Simulation summary

## cesium tellurite (P321)
r2SCAN+D3(BJ) results
static dielectric constant κ: 7.9

## LaScIn2O6 (R-3), -1.6% uniaxial strain along [11-20]
PBEsol results
static dielectric constant κ: 16.1

## NaHfZrN3 (C2/m)
PBEsol results
static dielectric constant κ: 34.0

## cotunnite hafnium oxide, -3% uniaxial strain along [010], other dimensions held
r2SCAN results
static dielectric constant κ: 23.1
expt.: unstrained HfO2 (phase not stated): static permittivity 24

## strontium peroxide (Cmcm), +2.25% uniaxial strain along [001], other dimensions held
r2SCAN results
static dielectric constant κ: 7.0

## CaHfGeO5 (C2/c), +1% biaxial strain in the (001) plane
PBEsol results
static dielectric constant κ: 21.8

## InGa3AlP5 (Cm)
PBEsol results
static dielectric constant κ: 12.6

## NaKTe (F-43m)
PBEsol results
static dielectric constant κ: 7.4

## indium monosulfide (Pnnm), -0.5% biaxial strain in the (100) plane
PBEsol results
static dielectric constant κ: 18.0

## KCaCoH6 (F-43m)
r2SCAN results
static dielectric constant κ: 9.5

## BaSnWO6 (P312)
r2SCAN results
static dielectric constant κ: 15.4

## CuInSiTe4 (I-4)
r2SCAN results
static dielectric constant κ: 11.7

## Ba2SiGeO6 (P21)
r2SCAN results
static dielectric constant κ: 10.3

## Cd2SbI (I-42d)
PBEsol results
remark: doubtful
static dielectric constant κ: 13.5

## barium metatantalate (C2/m)
PBEsol results
static dielectric constant κ: 14.2
expt.: BaTa2O6 (phase not stated): static permittivity 22 (film, sputtered)

## SiCN2 (Pmn21), +3% biaxial strain in the (001) plane
r2SCAN results
static dielectric constant κ: 8.4

## Ga4Se2TeS3 (P1)
r2SCAN results
remark: doubtful
static dielectric constant κ: 10.1

## RbKAlF5 (Pmmm)
r2SCAN+D3(BJ) results
static dielectric constant κ: 4.9

## InGa6P7 (R3m), at 6 GPa
PBEsol results
remark: doubtful
static dielectric constant κ: 12.2

## VBiO5 (C2/c), +0.75% biaxial strain in the (001) plane
r2SCAN results
static dielectric constant κ: 12.9

## potassium iodate (Pmn21)
PBEsol results
static dielectric constant κ: 11.7
expt.: KIO3 (P1): static permittivity 16.85 (298 K, at 2 MHz)

## chalcopyrite zinc silicon phosphide (I-42d), at 5 GPa
r2SCAN results
static dielectric constant κ: 11.0
expt.: ZnSiP2 (I-42d) at ambient pressure: static permittivity 11.52 (average over crystal directions)

## CuBC4N4 (P-43m), -2.4% biaxial strain in the (001) plane, other dimensions held
r2SCAN results
static dielectric constant κ: 3.4

## SnHfSiGeO7 (P1), -2.4% uniaxial strain along [001]
r2SCAN results
static dielectric constant κ: 20.6

## ScCuS2 (P3m1)
r2SCAN results
static dielectric constant κ: 18.0

## Ga4AlN5 (I-4)
PBEsol results
static dielectric constant κ: 10.0

## strontium pyrophosphate (C2/m), +3.38% shear strain between [001] and [010]
PBEsol results
static dielectric constant κ: 8.4
expt.: unstrained Sr2P2O7 (α, Pnma): static permittivity 7.1 (ceramic, microwave frequency)

## PbSn2ZnS4 (Cm), +3% biaxial strain in the (100) plane
PBEsol results
remark: doubtful
static dielectric constant κ: 34.4

## AlInWO6 (P312), -1% biaxial strain in the (10-10) plane
PBEsol results
static dielectric constant κ: 26.6

## wurtzite cadmium sulfide, +2% uniaxial strain along [0001]
PBEsol results
remark: doubtful
static dielectric constant κ: 9.7
expt.: unstrained CdS (P63mc): static permittivity 9.53 (compressional-mode transducer orientation)

## Rb2MgI3Cl (Immm)
r2SCAN results
static dielectric constant κ: 9.1

## BaSrPtO3 (C2/m)
PBEsol results
remark: doubtful
static dielectric constant κ: 16.2